orthorhombic BiScO4 (space group No. 18)
functional: DFT-HSE06
calculated minimum direct energy gap: 2.32 eV
mass per unit volume: 7.04 g/cm³
energy relative to competing phases: 67 meV/atom

cubic Li3VS4 (space group No. 215)
functional: DFT-HSE06
calculated minimum direct energy gap: 3.27 eV

orthorhombic HfSnO4 (space group No. 65)
functional: DFT-HSE06
calculated minimum direct energy gap: 4.15 eV
mass per unit volume: 8.11 g/cm³

2H-CuScO2 (space group No. 194)
functional: DFT-HSE06
calculated minimum direct energy gap: 3.74 eV
measured: CuScO2 (3-layer polytype, R-3m): optical gap 3.88 eV (powder, UV-vis absorption spectra)

orthorhombic La2ZnO4 (space group No. 62)
functional: r²SCANh
calculated minimum direct energy gap: 4.13 eV
bandgap calculated with spin–orbit coupling (SOC): 4.09 eV
mass per unit volume: 5.62 g/cm³
energy relative to competing phases: 40 meV/atom

triclinic CaZrGeO5 (space group No. 2)
functional: DFT-HSE06
calculated minimum direct energy gap: 5.64 eV
bandgap calculated with spin–orbit coupling (SOC): 5.63 eV

orthorhombic Zn2TaN3 (space group No. 36)
functional: DFT-HSE06
calculated minimum direct energy gap: 3.55 eV

tetragonal Tl2CdSnTe4 (space group No. 121)
functional: HSEsol
calculated minimum direct energy gap: 0.81 eV
bandgap calculated with spin–orbit coupling (SOC): 0.58 eV
mass per unit volume: 7.50 g/cm³
energy relative to competing phases: -18 meV/atom